Computed values

Calculations on Ca₂HfZrS₆ (calcium hafnium zirconium sulfide) (Pmc2₁) with MACE-MPA-0 (machine-learned potential) yield a volume of 21.9 Å³ per atom. With HSE06@PBE, we obtain for a (112̄0) slab of GeMgN₂ (P3m1) (9.6 Å slab) a calculated band gap of 1.99 eV. Experiment gives GeMgN2 (Pna21) a band gap of 4.28 eV (film, optical transmittance). Calculations on Co2GeSi (C2/m) with DFT (PBEsol) yield a density of states within about 0.2 eV of the Fermi level of 0.504 states/eV per atom. Calculations on a (100) slab of LiFeAs (lithium iron arsenide) (P4/nmm) (5.7 Å slab) with DFT (r2SCAN) yield a density of states within about 0.2 eV of the Fermi level of 0.571 states/eV per atom, a spin polarisation near the Fermi level of -12.74 % and a largest spin moment on one atom of 2.608 μB. With HSE06@PBE, we obtain for a (010) slab of Al₃AsPSb (Cm) (8.2 Å slab) an electron affinity of 3.99 eV. Calculations on a (112̄0) slab of intermetallic MnFeCo (P3m1) (6.1 Å slab) with DFT (PBEsol) (remark: doubtful) yield a net moment of 1.22 μB per atom. With DFT (PBEsol), we obtain for Hf5Co4Ni (P4/mmm) (remark: doubtful) a largest spin moment on one atom of 0.683 μB. Calculations on a neutral missing In atom (VIn) (site 2 of 2) in InGaAlSb₃ (indium gallium aluminum antimonide) (P1) (24-atom supercell, elemental reference states) with DFT (r2SCAN) (remark: doubtful) yield a defect formation energy of 2.59 eV. Calculations on a neutral S vacancy in CaS (R-3m) (under +1.2% of biaxial strain in the (111) plane, 32-atom cell, Ca-rich) with PET-OMat-S+D3(BJ) (machine-learned potential) yield a defect formation energy of 0.58 eV. Calculations on ZrFePdSi₂ (zirconium iron palladium silicide) (I4̄m2) with DFT (PBE) yield a volume of 14.9 Å³ per atom. With r2SCAN+D3(BJ), we obtain for a neutral S interstitial in β-HgS (F-43m) (32-atom cell) (remark: doubtful) a net spin moment of the cell of 0.250 μB and a largest spin moment on one atom of 0.053 μB. With DFT (PBE), we obtain for a neutral missing In atom (VIn) (11-fold site) in intermetallic Ni₂In₃ (P3̄m1) (30-atom supercell, Ni-rich conditions) (remark: doubtful: it includes the strain energy of another functional's geometry) a defect formation energy of 0.82 eV.